crystal, space group, case, functional, remark, result, observed
rock-salt GeC, Fm-3m, -, PET-MAD-S 1.6 (machine-learned potential), doubtful: it includes the strain energy of another functional's geometry, heat of formation 1.26 eV per atom, -
In5Sb3As2, I-4m2, -0.75% biaxial strain in the (001) plane, PET-OMat-S (machine-learned potential), -, V/N 33.5 A^3/atom, -
monoclinic RbTaO3, C2/m, -, HSE06@PBE, -, calculated minimum vertical band gap 5.501 eV, -
Na, Im-3m, -, PBEsol+SOC, -, average DOS within approximately ±0.2 eV of the Fermi level 0.463 states/eV per atom; average band velocity magnitude at EF 10.66 10⁵ m/s, -
Li2ClI, R-3m, -, PBEsol, -, calculated minimum vertical band gap 3.190 eV, -
rock-salt CsBr, -, -, SevenNet-0+D3(BJ) (machine-learned potential), -, V/N 48.3 A^3/atom, -
YLu2Fe3O9, Cmc2_1, -, r2SCAN, -, magnetic moment per atom 0.00 Bohr magnetons per atom, -
NiHgF3, Pm-3m, -, MACE-MPA-0 (machine-learned potential), -, V/N 13.5 A^3/atom, -
ordered Cs0.5Rb0.5SnI3, P4/mmm, -, PBE+D3(BJ), doubtful: the gap is so narrow that the bands may be crossed or inverted, calculated minimum vertical band gap 0.121 eV, "Cs0.5Rb0.5SnI3 (alloy, Pnma): band gap 1.5 eV (film, photoluminescence peak)"
ordered In0.5Ga0.5Se, R3m, -, HSE06@PBE, -, calculated band gap 0.96 eV, -
Zn3P2, Ia-3, -, PBEsol, -, V/N 17.9 A^3/atom, Zn3P2 (P42/nmc): volume 18.59 Å³/atom (diffraction)
rutile NiF2, P42/mnm, -, PBEsol, not the ground state; doubtful, C11 38.84 GPa; C12 220.3 GPa; C13 101.2 GPa; C33 226.8 GPa; C44 42.61 GPa; largest single-site spin moment (m_max) 1.699 μB, "C11 145 GPa (300 K, ultrasonic pulse superposition), C12 110.4 GPa (300 K, ultrasonic pulse superposition), C13 90.9 GPa (300 K, ultrasonic pulse superposition), C33 220.8 GPa (300 K, ultrasonic pulse superposition), C44 46.5 GPa (300 K, ultrasonic pulse superposition), ordered moment 1.96 μB (rutile with small orthorhombic distortion below TN, single crystal, for Ni, 10 K, high-energy nonresonant magnetic x-ray diffraction)"
FeScO3, R32, -, MACE-MPA-0 (machine-learned potential), not the ground state, V/N 11.4 A^3/atom, -
cubic K2SiF6, -, +1.6% axial strain in the [001] direction, r2SCAN+D3(BJ), -, electron effective mass 0.57 m0, -
CuGaO2, Cmmm, -, PBE, doubtful, average DOS within approximately ±0.2 eV of the Fermi level 0.267 states/eV per atom, -
GaAl2P3, P3m1, in the unit cell of InAl2P3, LDA, -, lowest zone-center optical phonon frequency (negative if imaginary) 86.39 cm^-1; mean high-frequency relative permittivity 9.421, -